PET-OMat-S (machine-learned potential) run on AlZnAsSe (space group R3m, no. 160) finished: Voigt–Reuss–Hill shear modulus = 34.32 GPa, aggregate Young's modulus Y (VRH) = 86.48 GPa, elastic constant C11 = 111.2 GPa, elastic constant C12 = 37.12 GPa, elastic constant C13 = 30.21 GPa, elastic constant C33 = 122.9 GPa
SevenNet-0 (machine-learned potential) run on Pd₇Ta (space group I4/mmm, no. 139) finished: Voigt–Reuss–Hill shear modulus = 45.14 GPa, aggregate Young's modulus Y (VRH) = 124.3 GPa, elastic constant C11 = 206.7 GPa, elastic constant C12 = 149.4 GPa, elastic constant C13 = 148.5 GPa, elastic constant C33 = 202.7 GPa
SevenNet-0 (machine-learned potential) run on GaCu₈ (space group I4/mmm, no. 139) finished: Voigt–Reuss–Hill shear modulus = 29.24 GPa, aggregate Young's modulus Y (VRH) = 81.55 GPa, elastic constant C11 = 177.9 GPa, elastic constant C12 = 92.73 GPa, elastic constant C13 = 116.3 GPa, elastic constant C33 = 152.6 GPa
PET-OMat-S (machine-learned potential) run on Ga₆NP₅ (space group P3m1, no. 156) finished: Voigt–Reuss–Hill shear modulus = 47.99 GPa, aggregate Young's modulus Y (VRH) = 120.1 GPa, elastic constant C11 = 146.4 GPa, elastic constant C12 = 52.20 GPa, elastic constant C13 = 37.58 GPa, elastic constant C33 = 178.0 GPa
WC run on Hg3STe2 (space group Imm2) finished: Voigt–Reuss–Hill shear modulus = 14.98 GPa, aggregate Young's modulus Y (VRH) = 41.03 GPa, vt (polycrystal) = 1.386 km s⁻¹, elastic Debye temperature θD = 147.2 K
N12 run on In₃AgP₂Te₂ (space group P-4m2, no. 115) finished: Voigt–Reuss–Hill shear modulus = 21.44 GPa, aggregate Young's modulus Y (VRH) = 56.69 GPa, elastic constant C11 = 87.47 GPa, elastic constant C12 = 28.66 GPa, elastic constant C13 = 43.03 GPa, elastic constant C33 = 73.19 GPa
SevenNet-l3i5 (machine-learned potential) run on In₁₂Fe (space group Im-3, no. 204) finished: Voigt–Reuss–Hill shear modulus = 1.14 GPa, aggregate Young's modulus Y (VRH) = 3.40 GPa, elastic constant C11 = 41.29 GPa, elastic constant C12 = 36.90 GPa, elastic constant C44 = 0.72 GPa, Poisson's ratio (Hill) = 0.485
SevenNet-l3i5 (machine-learned potential) run on Zn₅Hf₃ (space group Pmmm, no. 47) finished: Voigt–Reuss–Hill shear modulus = 26.03 GPa, aggregate Young's modulus Y (VRH) = 72.04 GPa, Poisson's ratio (Hill) = 0.384, longitudinal wave velocity of the polycrystalline aggregate = 3.675 km s⁻¹, vt (polycrystal) = 1.597 km s⁻¹, elastic Debye temperature θD = 206.7 K
MACE-MPA-0 (machine-learned potential) run on Ga₄Co₄TaTi₃ (space group Pmm2, no. 25) finished: Voigt–Reuss–Hill shear modulus = 44.92 GPa, aggregate Young's modulus Y (VRH) = 121.4 GPa, Poisson's ratio (Hill) = 0.352, longitudinal wave velocity of the polycrystalline aggregate = 4.845 km s⁻¹, vt (polycrystal) = 2.317 km s⁻¹, elastic Debye temperature θD = 322.8 K
MACE-MPA-0 (machine-learned potential) run on Fe5PtPdNi (space group Imma) finished: Voigt–Reuss–Hill shear modulus = 58.94 GPa, aggregate Young's modulus Y (VRH) = 157.9 GPa, highest Γ-point phonon frequency of the simulation cell = 216.0 cm-1, total-energy difference E − E(ordered Amm2) = 0.497 meV per atom, Poisson's ratio (Hill) = 0.339, longitudinal wave velocity of the polycrystalline aggregate = 4.861 km s⁻¹
SevenNet-0 (machine-learned potential) run on Zn₉Mn₃Y (space group C2/m, no. 12) (remark: not the ground state) finished: Voigt–Reuss–Hill shear modulus = 22.82 GPa, aggregate Young's modulus Y (VRH) = 61.20 GPa, Poisson's ratio (Hill) = 0.341, longitudinal wave velocity of the polycrystalline aggregate = 3.683 km s⁻¹, vt (polycrystal) = 1.809 km s⁻¹, elastic Debye temperature θD = 242.9 K
DFT-PBEsol run on RbCs₃F₄ (space group Im-3m, no. 229) finished: Voigt–Reuss–Hill shear modulus = 11.87 GPa, aggregate Young's modulus Y (VRH) = 31.72 GPa, elastic constant C11 = 82.57 GPa, elastic constant C12 = 7.04 GPa, elastic constant C44 = 4.01 GPa
SevenNet-0 (machine-learned potential) run on Li₆PO₅I (space group F-43m, no. 216) finished: Voigt–Reuss–Hill shear modulus = 28.43 GPa, aggregate Young's modulus Y (VRH) = 71.85 GPa, elastic constant C11 = 90.67 GPa, elastic constant C12 = 30.61 GPa, elastic constant C44 = 27.42 GPa, Poisson's ratio (Hill) = 0.264
MACE-MPA-0 (machine-learned potential) run on Zn₃CdS₂Se₂ (space group Cmm2, no. 35), in the PbZn₃S₂Se₂ lattice finished: Voigt–Reuss–Hill shear modulus = 22.67 GPa, aggregate Young's modulus Y (VRH) = 56.75 GPa, Poisson's ratio (Hill) = 0.252, longitudinal wave velocity of the polycrystalline aggregate = 3.929 km s⁻¹, vt (polycrystal) = 2.263 km s⁻¹, elastic Debye temperature θD = 256.2 K
rev-vdW-DF2 run on ZrSeHBr (space group R3m) finished: Voigt–Reuss–Hill shear modulus = 25.81 GPa, aggregate Young's modulus Y (VRH) = 64.29 GPa, elastic constant C11 = 151.0 GPa, elastic constant C12 = 39.75 GPa, elastic constant C13 = 9.08 GPa
SevenNet-l3i5 (machine-learned potential) run on Nb2WMo6 (space group C2/m) finished: Voigt–Reuss–Hill shear modulus = 46.11 GPa, aggregate Young's modulus Y (VRH) = 130.3 GPa, Poisson's ratio (Hill) = 0.413, longitudinal wave velocity of the polycrystalline aggregate = 5.408 km s⁻¹, vt (polycrystal) = 2.082 km s⁻¹, elastic Debye temperature θD = 276.7 K
SevenNet-l3i5+D3(BJ) (machine-learned potential) run on InYN₂ (space group C2/m, no. 12) finished: Voigt–Reuss–Hill shear modulus = 84.48 GPa, aggregate Young's modulus Y (VRH) = 215.5 GPa, Poisson's ratio (Hill) = 0.276, longitudinal wave velocity of the polycrystalline aggregate = 6.209 km s⁻¹, vt (polycrystal) = 3.456 km s⁻¹, elastic Debye temperature θD = 480.0 K
MACE-MPA-0 (machine-learned potential) run on EuHg2 (space group P6/mmm) finished: Voigt–Reuss–Hill shear modulus = 16.93 GPa, aggregate Young's modulus Y (VRH) = 43.94 GPa, Poisson's ratio (Hill) = 0.297, longitudinal wave velocity of the polycrystalline aggregate = 2.317 km s⁻¹, vt (polycrystal) = 1.244 km s⁻¹, elastic Debye temperature θD = 136.2 K
PET-OMat-S (machine-learned potential) run on InFe₂ (space group P-3m1, no. 164), in the Fe₂Al lattice finished: Voigt–Reuss–Hill shear modulus = 78.39 GPa, aggregate Young's modulus Y (VRH) = 216.8 GPa, elastic constant C11 = 476.9 GPa, elastic constant C12 = 244.0 GPa, elastic constant C13 = 203.6 GPa, elastic constant C33 = 524.4 GPa
DFT-PBEsol run on Rb2CaSnTe4 (space group I-42m) finished: Voigt–Reuss–Hill shear modulus = 7.62 GPa, aggregate Young's modulus Y (VRH) = 19.85 GPa, elastic constant C11 = 29.63 GPa, elastic constant C12 = 6.83 GPa, elastic constant C13 = 9.40 GPa
MACE-MPA-0 (machine-learned potential) run on MgCd₃S₂Te₂ (space group Pm, no. 6) finished: Voigt–Reuss–Hill shear modulus = 14.24 GPa, aggregate Young's modulus Y (VRH) = 38.27 GPa, Poisson's ratio (Hill) = 0.344, longitudinal wave velocity of the polycrystalline aggregate = 3.611 km s⁻¹, vt (polycrystal) = 1.761 km s⁻¹, elastic Debye temperature θD = 187.9 K
PET-OMat-S (machine-learned potential) run on GaCuAgY (space group F-43m, no. 216) finished: Voigt–Reuss–Hill shear modulus = 10.67 GPa, aggregate Young's modulus Y (VRH) = 30.68 GPa, elastic constant C11 = 97.97 GPa, elastic constant C12 = 74.46 GPa, elastic constant C44 = 10.00 GPa, Poisson's ratio (Hill) = 0.438
GFN1-xTB (tight binding) run on HfPt8 (space group I4/mmm) finished: Voigt–Reuss–Hill shear modulus = 18.94 GPa, aggregate Young's modulus Y (VRH) = 54.54 GPa, elastic constant C11 = 197.6 GPa, elastic constant C12 = 127.6 GPa, elastic constant C13 = 136.5 GPa, elastic constant C33 = 171.8 GPa
PET-OMat-S (machine-learned potential) run on Rb2TiBr4I2 (space group C2/m) finished: Voigt–Reuss–Hill shear modulus = 2.33 GPa, aggregate Young's modulus Y (VRH) = 6.27 GPa, Poisson's ratio (Hill) = 0.343, longitudinal wave velocity of the polycrystalline aggregate = 1.611 km s⁻¹, vt (polycrystal) = 0.787 km s⁻¹, elastic Debye temperature θD = 77.75 K
MACE-MPA-0+D3(BJ) (machine-learned potential) run on Sc₂O₃ (scandia) (space group P6₃/mmc, no. 194) finished: Voigt–Reuss–Hill shear modulus = 70.63 GPa, aggregate Young's modulus Y (VRH) = 185.8 GPa, elastic constant C11 = 272.6 GPa, elastic constant C12 = 164.9 GPa, elastic constant C13 = 101.5 GPa, elastic constant C33 = 241.9 GPa; vs experimental value: Sc2O3 (Ia-3): shear modulus 90.5 GPa (on a polycrystal), Young's modulus 221 GPa
MACE-MPA-0 (machine-learned potential) run on Pb₂Ag₆Ca (space group P4/mmm, no. 123) finished: Voigt–Reuss–Hill shear modulus = 12.03 GPa, aggregate Young's modulus Y (VRH) = 33.16 GPa, elastic constant C11 = 52.77 GPa, elastic constant C12 = 44.66 GPa, elastic constant C13 = 41.92 GPa, elastic constant C33 = 48.76 GPa
PET-OMat-S (machine-learned potential) run on Sn₂Cd₃Se₂Te₃ (space group C2/m, no. 12) finished: Voigt–Reuss–Hill shear modulus = 17.33 GPa, aggregate Young's modulus Y (VRH) = 43.48 GPa, Poisson's ratio (Hill) = 0.255, longitudinal wave velocity of the polycrystalline aggregate = 2.857 km s⁻¹, vt (polycrystal) = 1.639 km s⁻¹, elastic Debye temperature θD = 177.0 K
SevenNet-l3i5 (machine-learned potential) run on Ti₂Tl₂O₇ (space group C2/m, no. 12) finished: Voigt–Reuss–Hill shear modulus = 25.54 GPa, aggregate Young's modulus Y (VRH) = 70.65 GPa, Poisson's ratio (Hill) = 0.383, longitudinal wave velocity of the polycrystalline aggregate = 4.681 km s⁻¹, vt (polycrystal) = 2.039 km s⁻¹, elastic Debye temperature θD = 277.1 K
rigid-ion Morse (force field) run on Gd₂Ti₂O₇ (gadolinium titanate) (space group C2/m, no. 12) finished: Voigt–Reuss–Hill shear modulus = 41.51 GPa, aggregate Young's modulus Y (VRH) = 109.1 GPa, Poisson's ratio (Hill) = 0.315, longitudinal wave velocity of the polycrystalline aggregate = 5.472 km s⁻¹, vt (polycrystal) = 2.846 km s⁻¹, elastic Debye temperature θD = 381.3 K
DFT (r2SCAN) run on InRu₄Zr₅ (space group P4/mmm, no. 123) finished: Voigt–Reuss–Hill shear modulus = 68.83 GPa, aggregate Young's modulus Y (VRH) = 179.9 GPa, elastic constant C11 = 311.2 GPa, elastic constant C12 = 75.06 GPa, elastic constant C13 = 119.1 GPa, elastic constant C33 = 178.7 GPa
PET-OMAD-S (machine-learned potential) run on Pd4Al3Ga3 (space group Pc) finished: Voigt–Reuss–Hill shear modulus = 53.55 GPa, aggregate Young's modulus Y (VRH) = 140.7 GPa, total-energy difference E − E(ordered P2/c) = 9.122 meV per atom, Poisson's ratio (Hill) = 0.313, longitudinal wave velocity of the polycrystalline aggregate = 5.130 km s⁻¹, vt (polycrystal) = 2.675 km s⁻¹
SevenNet-l3i5+D3(BJ) (machine-learned potential) run on C₅H₈BrIN₂OS (space group P-1, no. 2) finished: Voigt–Reuss–Hill shear modulus = 5.03 GPa, aggregate Young's modulus Y (VRH) = 13.31 GPa, Poisson's ratio (Hill) = 0.324